Co$_7$Mo$_2$Nb$_4$ (R3m), (0001) biaxial strain, ε = +3.6% | MACE-MPA-0 (machine-learned potential) | V/N: 14.0 Å^3/atom
Cu$_3$Se$_2$ (R32) | r2SCAN+SOC | V/N: 16.8 Å^3/atom; vs experiment: Cu3Se2 (P-421m): volume 17.54 Å³/atom (diffraction)
rutile titanium(IV) oxide (P4$_2$/mnm) | r²SCAN | V/N: 10.4 Å^3/atom; vs experiment: volume 10.39 Å³/atom (300 K, diffraction)
carbon diselenide (P6$_3$/mmc) | r2SCAN+rVV10 | V/N: 16.5 Å^3/atom
Cd$_2$STe (Pmc2$_1$) | HSE | V/N: 30.1 Å^3/atom
A15 V$_3$Ge (Pm$\bar{3}$n) | GGA-PBEsol | V/N: 13.0 Å^3/atom; vs experiment: volume 13.65 Å³/atom (diffraction)
Al7PAs6 (R3m) | r²SCAN | V/N: 22.5 Å^3/atom
MnNa$_3$O$_4$ (I$\bar{4}$2m) | HSE | V/N: 13.8 Å^3/atom
WNiSb$_2$ (P6$_3$/mmc) | HSE | V/N: 18.4 Å^3/atom
Bi$_2$GaSr (P4/mmm) | PET-OMAD-S (machine-learned potential) | V/N: 28.4 Å^3/atom
MgCrMn2B4 (Pmmm) | GGA-PBEsol | V/N: 8.9 Å^3/atom
Zr2WC2 (P4/mbm) | LDA+SOC | V/N: 12.4 Å^3/atom
Ni$_2$CoGe$_4$ (R$\bar{3}$m) | r²SCAN | V/N: 14.2 Å^3/atom
ZrC$_{12}$ (Fm$\bar{3}$m) | HSE | V/N: 6.9 Å^3/atom
lutetium dodecaboride (Fm$\bar{3}$m) | DFT-LDA | V/N: 7.6 Å^3/atom
rock salt zinc telluride | GGA-PBEsol | V/N: 22.6 Å^3/atom; vs experiment: ZnTe (F-43m): volume 28.22 Å³/atom (diffraction)
molybdic anhydride (Cmcm) | DFT-LDA | V/N: 11.8 Å^3/atom; vs experiment: MoO3 (Pnma): volume 12.69 Å³/atom (diffraction)
MoInO4 (P-3m1) | HSE | V/N: 18.7 Å^3/atom
ZnRb$_2$GeSe$_4$ (P4/nbm) | HSE | V/N: 29.1 Å^3/atom
Al$_2$CoCu$_2$Nb (Pmma) | SevenNet-0 (machine-learned potential) | V/N: 13.4 Å^3/atom
Hf$_2$SiGeO$_8$ (I$\bar{4}$m2) | GGA-PBEsol | V/N: 11.1 Å^3/atom
InZr$_4$Lu (Cmmm) | HSE | V/N: 24.2 Å^3/atom
Cu$_2$PtAg (P2/c) | GGA-PBEsol | V/N: 13.8 Å^3/atom
ScIn3AlN5 (Imm2), +2% biaxial strain in the (001) plane | r²SCAN | V/N: 14.3 Å^3/atom
TaNa$_2$CsSe$_3$S (Cm) | HSE | V/N: 32.8 Å^3/atom
Ga$_5$Co$_4$Rh (P4/mmm), under uniaxial strain of +0.5% in the [001] direction | r²SCAN (remark: doubtful) | V/N: 12.0 Å^3/atom
calcium ferrite-type CaAl2O4 (Pnma), at 12 GPa | GGA-PBEsol | V/N: 8.9 Å^3/atom; vs experiment: CaAl2O4 (P21/c) at ambient pressure: volume 12.76 Å³/atom (diffraction)
AlZnV$_4$C$_2$ (P$\bar{6}$m2), under uniaxial strain of +1% in the [1$\bar{1}$00] direction | HISS | V/N: 11.5 Å^3/atom
KAlTe2 (P42/m), -1.5% biaxial strain in the (001) plane | HSE | V/N: 48.4 Å^3/atom
BaPtGe (P213), -1% biaxial strain in the (001) plane | PET-OMat-S (machine-learned potential) | V/N: 26.8 Å^3/atom; vs experiment: unstrained BaPtGe (P213): volume 25.59 Å³/atom (diffraction)
Zn$_7$Pt (Fm$\bar{3}$m), (110) biaxial strain, ε = +0.5% | SevenNet-0 (machine-learned potential) | V/N: 14.4 Å^3/atom
Zn$_2$Be$_4$Se$_5$Te (P3m1) | PET-OMAD-S (machine-learned potential) | V/N: 19.6 Å^3/atom